Computed values

Crystal  Space group  Case  experiment  Theory  Remark  Result
trigonal SiSn  #156  -  -  rSCAN  -  density of states within about 0.2 eV of the Fermi level 0.154 states/eV per atom
NbO2  I41/amd  on the lattice of TiO2  -  DFT-PBE  -  density of states within about 0.2 eV of the Fermi level 0.248 states/eV per atom
Nb5S8  -  sheet, +1.6% biaxial strain in its plane  -  RPBE  -  density of states within about 0.2 eV of the Fermi level 0.399 states/eV per atom
LaMnSi2  Cmcm  -  ordered moment 2.07 μB (TbFeSi2 type, for Mn, neutron diffraction)  AM05  -  density of states within about 0.2 eV of the Fermi level 0.475 states/eV per atom; spin polarisation near the Fermi level -23.51 %; largest spin moment on one atom 1.879 μB
tetragonal TaHfC2  #123  5 GPa  -  WC  -  density of states within about 0.2 eV of the Fermi level 0.265 states/eV per atom; mean Fermi velocity 8.039 10⁵ m/s
MnFeNi  P3m1  -2.25% uniaxial strain along [0001], other dimensions held  -  DFT-PBEsol  -  density of states within about 0.2 eV of the Fermi level 1.230 states/eV per atom; mean Fermi velocity 2.883 10⁵ m/s; energy relative to the unstrained cell 10.05 meV/atom; uniaxial stress, positive in tension -13.77 GPa
hexagonal TiMoSe4  #187  +0.75% strain applied along the [0001] axis  -  optB86b-vdW  -  density of states within about 0.2 eV of the Fermi level 0.227 states/eV per atom
monoclinic Pt2Ni2GeSi3  #6  -  -  MS2  -  density of states within about 0.2 eV of the Fermi level 0.299 states/eV per atom
HfCrN2  P-6m2  -  -  DFT-PBE  doubtful  density of states within about 0.2 eV of the Fermi level 0.423 states/eV per atom
perovskite-type YRh3B  Pm-3m  -  -  DFT (LDA)  -  density of states within about 0.2 eV of the Fermi level 0.676 states/eV per atom
cubic Co  #225  -  Co (cubic close-packed (fcc), nanocrystalline, Fm-3m): ordered moment 1.8 μB (film, 21.6 nm, for Co, 300 K, SQUID magnetometry)  DFT-PBEsol  -  density of states within about 0.2 eV of the Fermi level 1.145 states/eV per atom; mean Fermi velocity 3.726 10⁵ m/s; spin polarisation near the Fermi level -73.67 %; largest spin moment on one atom 1.587 μB
tetragonal MoNbN2  #123  -  -  RPBE  -  density of states within about 0.2 eV of the Fermi level 0.650 states/eV per atom; mean Fermi velocity 5.321 10⁵ m/s